Computed values

crystal  space group  system  method  remark  result  measured
Sn6Ni3Co3Mg  Cmm2, #35  -  DFT (PBE)  -  density of electronic states g(E) within roughly 0.4 eV on either side of the Fermi level 0.582 states/eV per atom; spin polarization near the Fermi level -7.65 %; maximum local spin moment 0.639 Bohr magnetons  -
W5SnSi9  Fmm2  -  DFT-LDA  -  density of electronic states g(E) within roughly 0.4 eV on either side of the Fermi level 0.158 states/eV per atom  -
InCuI4  P-3m1, #164  -1.2% biaxial strain in the (0001) plane  PBE+D3(BJ)  doubtful  density of electronic states g(E) within roughly 0.4 eV on either side of the Fermi level 0.764 states/eV per atom  -
Ti5Sn3  P63/mcm  -  DFT-LDA  -  density of electronic states g(E) within roughly 0.4 eV on either side of the Fermi level 0.985 states/eV per atom  -
Ru2Sr3O7  I4/mmm, #139  -  AM05+U  -  density of electronic states g(E) within roughly 0.4 eV on either side of the Fermi level 0.471 states/eV per atom; spin polarization near the Fermi level -15.69 %; maximum local spin moment 1.284 Bohr magnetons  -
WMo3N4  P3m1  P3m1 order with 6% unlike pairs  DFT (PBE)  -  density of electronic states g(E) within roughly 0.4 eV on either side of the Fermi level 0.378 states/eV per atom  -
Ni3V13  P4/mmm, #123  -  DFT (PBE)  -  density of electronic states g(E) within roughly 0.4 eV on either side of the Fermi level 1.218 states/eV per atom  -
AuO2  Fd-3m  -  DFT-LDA  doubtful  density of electronic states g(E) within roughly 0.4 eV on either side of the Fermi level 0.917 states/eV per atom  -
NiCu7In4  P-3m1  at 8 GPa  revTPSS  -  density of electronic states g(E) within roughly 0.4 eV on either side of the Fermi level 0.253 states/eV per atom  -
HfW2TaS8  P-6m2, #187  -  PBE+D3(BJ)  -  density of electronic states g(E) within roughly 0.4 eV on either side of the Fermi level 0.270 states/eV per atom  -
Ru5Si3  Pbam, #55  +1.6% biaxial strain in the (001) plane, other dimensions held  DFT (PBEsol)  doubtful: the average over energy may be far from the value at the Fermi level itself, and can even change the other way  density of electronic states g(E) within roughly 0.4 eV on either side of the Fermi level 0.757 states/eV per atom  -
Ni7CoSiGe7  Cm, #8  +2.25% biaxial strain in the (100) plane, other dimensions held  DFT (PBEsol)  doubtful: the average over energy may be far from the value at the Fermi level itself, and can even change the other way  density of electronic states g(E) within roughly 0.4 eV on either side of the Fermi level 0.355 states/eV per atom  -
ordered Hf0.25Ti0.75Si  Pm, #6  -  r2SCAN meta-GGA  -  density of electronic states g(E) within roughly 0.4 eV on either side of the Fermi level 0.326 states/eV per atom  -
V2ZnO4  I4_1/amd, #141  +1.2% uniaxial strain along [110]  DFT-LDA  -  density of electronic states g(E) within roughly 0.4 eV on either side of the Fermi level 0.686 states/eV per atom; maximum local spin moment 1.459 Bohr magnetons  unstrained V2ZnO4 (I41/amd): ordered moment = 0.65 μB (for V, 1.8 K, neutron powder diffraction)
Nb4Mo2C3N3  P3m1, #156  -  DFT (PBE)  -  density of electronic states g(E) within roughly 0.4 eV on either side of the Fermi level 0.338 states/eV per atom  -
CuCo5Ru  P-6m2, #187  -  DFT (PBE)  -  density of electronic states g(E) within roughly 0.4 eV on either side of the Fermi level 1.072 states/eV per atom; spin polarization near the Fermi level -37.51 %; maximum local spin moment 1.659 Bohr magnetons  -
WHf2TaO8  Cmm2, #35  -  DFT (PBEsol)  -  density of electronic states g(E) within roughly 0.4 eV on either side of the Fermi level 0.523 states/eV per atom  -
Sn7Ge3Si6  Pm  +3% biaxial strain in the (010) plane  DFT (PBEsol)  -  density of electronic states g(E) within roughly 0.4 eV on either side of the Fermi level 0.209 states/eV per atom; strain energy per atom 15.73 meV atom⁻¹; mean in-plane stress (negative in compression) 3.187 GPa  -
MoZrNb2O8  Pmm2, #25  -1.5% uniaxial strain along [010]  r²SCAN+rVV10  -  density of electronic states g(E) within roughly 0.4 eV on either side of the Fermi level 0.818 states/eV per atom  -
ordered SnMoS3.5Se0.5  Pm, #6  -  r²SCAN+rVV10  -  density of electronic states g(E) within roughly 0.4 eV on either side of the Fermi level 0.323 states/eV per atom  -
NiCoRu2Si8  P2/m, #10  -  r²SCAN+rVV10  -  density of electronic states g(E) within roughly 0.4 eV on either side of the Fermi level 0.344 states/eV per atom  -
RbC8  Fddd  -  SCAN  doubtful  density of electronic states g(E) within roughly 0.4 eV on either side of the Fermi level 0.176 states/eV per atom  -
face-centered cubic Cu  -  -  DFT (PBE)  -  density of electronic states g(E) within roughly 0.4 eV on either side of the Fermi level 0.318 states/eV per atom  -
Al  R-3m  -  DFT (PBEsol)  -  density of electronic states g(E) within roughly 0.4 eV on either side of the Fermi level 0.250 states/eV per atom  -